Computed values

compound	space group	system	measured	functional	atomic volume [Å^3/atom]
CrC (chromium monocarbide)	Fm-3m, no. 225	nonmagnetic calculation	-	DFT (r2SCAN)	8.3
Ga31FeSb24As8	Cm, no. 8	-	-	r²SCAN+rVV10	26.8
Ga3Ni2Sr3	Cmcm, no. 63	-	-	DFT (r2SCAN)	23.6
GaPtSr2	R3m, no. 160	-	-	r²SCAN+rVV10	33.3
Cu20TaO40As7	P1, no. 1	-	-	r²SCAN+U	11.7
Ga4CoSm	Cmcm, no. 63	-	volume 17.32 Å³/atom (293 K, diffraction)	r²SCAN+rVV10	16.9
In31AsO48	R3, no. 146	-	-	r²SCANh	12.6
Sr3SbBO3	P63/mmc	-	-	DFT (r2SCAN)	21.1